formula  symmetry  case  method  result  measured
NiZr4S8  P3m1  double counting: fixed, kelvin: 600  PBEsol+DMFT at 600 K with a fixed double counting  magnetic ions' share of the states at the poorer edge of the gap by DMFT, taken as 0 if there is no gap or a wide band sets it 0.0 %  -
KAgNi2F6  Fm-3m  -  r²SCAN+U  largest atomic moment 1.73 μB; magnetisation 0.00 T; lead of parallel spins over the best other order -77 meV per magnetic atom  -
MnCoGe  P-62m  -  DFT (r2SCAN)  net moment 1.56 μB/atom  MnCoGe (Pnma): saturation moment per atom 1.387 μB (polycrystal, 5 K, SQUID magnetometry)
RbNi(SeH)Se  Fmm2  -  r²SCAN+rVV10  volume 21.6 Å³/atom  -
Ta5MoB4  P4/m  -  DFT-PBE  energy of formation -0.70 eV/atom  -
Y2ScAs2  P4/mbm  -  DFT-PBE  density 5.43 g/cm³; energy above competing phases 41 meV/atom; cohesive energy 4.90 eV/atom; states at Fermi level 0.97 per eV per atom  -
YMn2O5  Pbam  -  r²SCAN+U  computed least direct gap 1.79 eV  optical gap 1.21 eV
Y2CF2  P-3m1  -  r²SCAN+rVV10  net moment 0.00 μB/atom  -
SrAu2Ge2  I4/mmm  -  DFT (r2SCAN)  density 9.70 g/cm³; cohesive energy 3.79 eV/atom; states at Fermi level 0.30 per eV per atom  density 9.89 g/cm³ (ThCr2Si2 type, X-ray density, X-ray diffraction)
Ni2CoGa  P4/mmm  -  DFT (r2SCAN)  volume 11.3 Å³/atom  -
Cs3AgSe2  Ibam  -  DFT (r2SCAN)  volume 45.9 Å³/atom  -
AgMnSi2O6  C2/c  -  DFT (r2SCAN)  computed least direct gap 0.91 eV  -
alpha-MnTe  P63/mmc  -  hybrid DFT (HSE06)  largest atomic moment 4.53 μB; magnetisation 0.00 T; lead of parallel spins over the best other order -100 meV per magnetic atom  ordered moment 5 μB (NiAs type, for Mn)
RbScO2  R-3m  -  DFT-PBE  volume 15.0 Å³/atom  RbScO2 (P63/mmc): volume 14.63 Å³/atom (diffraction)
Ni4Al4Si  P-4c2  no spin  DFT (r2SCAN)  density 5.11 g/cm³; cohesive energy 4.52 eV/atom; states at Fermi level 0.252 per eV per atom  -
SmTiSi  P4/nmm  -  DFT-PBE  energy of formation -0.62 eV/atom  -